Computed values

Compound  Symmetry  Case  Theory  Remark  Result  observed
Ga3PSb2  P3m1, #156  neutral missing phosphorus atom (VP), 24-atom supercell, elemental reference states  DFT-LDA  doubtful: it includes the strain energy of another functional's geometry  defect formation energy 2.4 eV  -
TeO2  P212121  (010) surface, 9.9 Å film  GGA-PBEsol  -  γ_surf 0.4 J/m^2  -
FeRu3  P63/mmc, #194  (0001) slab, d_slab = 6.2 Å  RPBE  doubtful  electron work function 4.6 eV  -
ThGeO4  I41/a  (001) surface, 14.3 Å film  HSE  -  calculated Eg 5.6 eV  -
YSc2InAlN5  Imm2, #44  (010) slab, d_slab = 9.2 Å  r²SCAN  -  ionisation energy 3.9 eV  -
β-GaSe  P63/mmc  sheet, 1 layer  PBE+D3(BJ)  -  ionisation energy 5.9 eV  GaSe (phase not stated): ionisation energy = 5.4 eV
HfOs2  P63/mmc, #194  (10-10) slab, d_slab = 13.5 Å  GGA-PBEsol  doubtful: it includes the strain energy of another functional's geometry  γ_surf 3.4 J/m^2  -
ordered Ge0.25Si0.75  Cmcm, #63  phosphorus-for-silicon substitution (PSi) (next to 2 Ge and 2 Si), dopant: P, 16.7%  GGA-PBEsol  -  unit-cell parameter a 7.716 Å; b lattice parameter 10.95 Å; unit cell dimension c 3.866 Å; average distance from the impurity site to the 4 nearest atoms 2.372 Å; relative change in volume per atom -1.672 %  -
ferroelectric LiNbO3  R3c  -  GW (G0W0 from PBEsol)  -  calculated Eg 5.1 eV  band gap = 3.97 eV (optical absorption edge)
Sn3Ge3Se3TeS2  Amm2  -  PET-OMAD-S (machine-learned potential)  -  formation energy from the elements -0.3 eV atom⁻¹  -
CoMn  R-3m, #166  (10-10) slab, d_slab = 5.6 Å  PET-OMat-S (machine-learned potential)  -  γ_surf 2.7 J/m^2  -
CdHg4Se4Te  Imm2  (010) surface, 6.7 Å film  GGA-PBE  -  calculated lowest direct band-gap energy E_dir 0.597 eV  -
1T-PtSe2  P-3m1, #164  freestanding sheet, 1 ML  vdW-DF-C09  -  calculated Eg 1.3 eV  PtSe2 (1T, P-3m1): band gap = 1.95 eV (monolayer, film, scanning tunnelling spectroscopy)
alpha-cristobalite SiO2  P41212, #92  -  DFT-LDA  -  calculated Eg 5.3 eV  SiO2 (amorphous, fused silica): band gap = 9.0 eV (298 K)
ordered ZnGe0.5Si0.5N2  Pc, #7  -  GGA-PBE  -  directionally averaged hole effective mass (harmonic mean) 0.698 m₀  -
InAl2N2P  P3m1, #156  neutral missing nitrogen atom (VN) (next to 3 Al and 1 In), supercell of 24 atoms  DFT-LDA  -  density of electronic states g(E) within roughly 0.4 eV on either side of the Fermi level 0.168 states/eV per atom  -
LaRu3B2  P6/mmm  -  r²SCAN  -  C33 363.8 GPa; C44 98.40 GPa; Hill-averaged Poisson ratio 0.300; polycrystalline longitudinal sound velocity 6.151 km/s; transverse wave speed cT in a polycrystalline solid 3.285 km/s; elastic-constant Debye temperature TD 458.1 K  -
alpha-Ga2O3  -  (10-11) slab, d_slab = 6.3 Å  HSE06@PBE  -  calculated lowest direct band-gap energy E_dir 3.986 eV  bulk Ga2O3 (α (corundum), R-3c): smallest direct gap = 5.3 eV
Co2GeSi  P21  -  MACE-MPA-0 (machine-learned potential)  -  formation energy from the elements -0.4 eV atom⁻¹  -
ZnGa2S4  -  copper-for-zinc substitution (CuZn) in a sheet, 1-in-4 replacement  HSEsol  -  calculated largest energy gap near the Fermi level 0.674 eV; calculated occupied-unoccupied gap 0.372 eV  -
GeSi2N4  Pm, #6  oxygen-for-nitrogen substitution (ON) (site 2 of 8), 1-in-16 replacement  SevenNet-0 (machine-learned potential)  -  substitution energy -1.6 eV  -
In2Ga3AlAs6  P3m1, #156  magnesium-for-aluminum substitution (MgAl), 1-in-4 replacement  GGA-PBE  -  substitution energy 0.5 eV  -
LaLuO3  -  (11-20) film, about 8 Å thick (on the ordered crystal's own axes), with Sc for the outermost La  GGA-PBE  -  ⟨dNN⟩ 2.094 Å; height difference Δz between the highest and lowest atoms 5.817 Å; substituent–host nearest-neighbor distance in the film 1.984 Å  -
Si2CGe  R3m, #160  (11-20) slab, d_slab = 10.1 Å  r²SCAN  doubtful: the cells may differ in a second way, such as a distortion that only some of them made, so their differences needn't come from the stated change  γ_surf 0.6 J/m^2  -
WCr2Si6  C222, #21  -  MACE-MPA-0 (machine-learned potential)  -  min. optical phonon freq. at Γ (imag. as negative) 158.0 cm^-1  -
MoAsBr  -  chlorine-for-bromine substitution (ClBr) in a sheet, 1-in-12 replacement  DFT-LDA  doubtful  EA 5.3 eV  -
Zr3Ge3N8  C2, #5  neutral copper at an interstitial site (Cu_{i}), 28-atom supercell, elemental reference states  PET-OMat-S (machine-learned potential)  -  defect formation energy 2.0 eV  -
GaSb  -  -  DFT-LDA  -  average volume per atom 28 A^3/atom  -
PbCd2S3  Imm2, #44  (100) slab, d_slab = 6.3 Å  HSE06@PBE  -  ionisation energy 5.6 eV  -
ordered Si0.125Ge0.875  P-43m, #215  -  PET-OMAD-S (machine-learned potential)  -  compression modulus 67 GPa  -
ordered Cd0.5Zn0.5Se  R3m, #160  neutral missing zinc atom (VZn), 28-atom supercell, elemental reference states  GGA-PBE  -  defect formation energy 3.2 eV  -
Fe2NiB3  Cmcm  -  GGA-PBEsol  -  formation energy from the elements -0.4 eV atom⁻¹  -